Formula, Space group, Theory, Remark, Cell volume per atom [Å3/atom], measured
CsRbMgMnF6, Pmmm, DFT-PBEsol, -, 14.7, -
RhCo2Al4, R-3m, DFT (r2SCAN), -, 13.3, -
TlAlSe2, I4/mcm, DFT-PBEsol, -, 25.2, -
In3Ga2P5, Imm2, DFT-PBEsol, -, 23.1, -
Hf4ZnGa, P4/mcc, DFT (r2SCAN), -, 19.5, -
LiRhSe2, P-3m1, DFT-PBEsol, -, 17.5, -
La6NO5, C2/m, r2SCAN+rVV10, -, 17.1, -
MgZrRhZn, F-43m, DFT (r2SCAN), -, 16.8, -
Cr2CoNi5, I4/mmm, DFT-PBEsol, doubtful, 10.6, -
ZrGeO4 (zirconium germanate), P2_1/c, DFT (r2SCAN), -, 11.0, ZrGeO4 (I41/a): volume 10.41 Å³/atom (diffraction)
InVCGe, R3m, rev-vdW-DF2, -, 15.7, -
SnTe2 (tin ditelluride), P4_2/nmc, rVV10, doubtful: it relaxed to a cell whose proportions differ from the given one's by over 8%, 37.3, -
NaZnHgGaO4, I-4, hybrid DFT (HSE06), -, 13.8, -
CsMnBr3, P63/mmc, HISS, not the ground state, 33.9, volume 32.76 Å³/atom (diffraction)
Sc5SiSe5, C2/m, DFT (r2SCAN), -, 22.1, -
Cu2Al3, Fmmm, hybrid DFT (HSE06), -, 14.2, -
SnMoS4, Cm, rVV10, -, 20.8, -
Pd3Ag2Sn, P2/m, PET-OMat-S (machine-learned potential), -, 17.0, -
ScRhCu2, I4/mmm, DFT (r2SCAN), -, 14.0, -
FeNi4Pt4, I4/mmm, DFT-PBEsol, -, 12.7, -
Fr2Sb3, Fmmm, hybrid DFT (HSE06), -, 52.5, -
TiVO4, P21/m, MACE-MPA-0+D3(BJ) (machine-learned potential), -, 16.4, -
Mg3TlInGa3, C2, DFT-PBEsol, -, 20.7, -
AuBO2, C2/c, rev-vdW-DF2, -, 13.3, -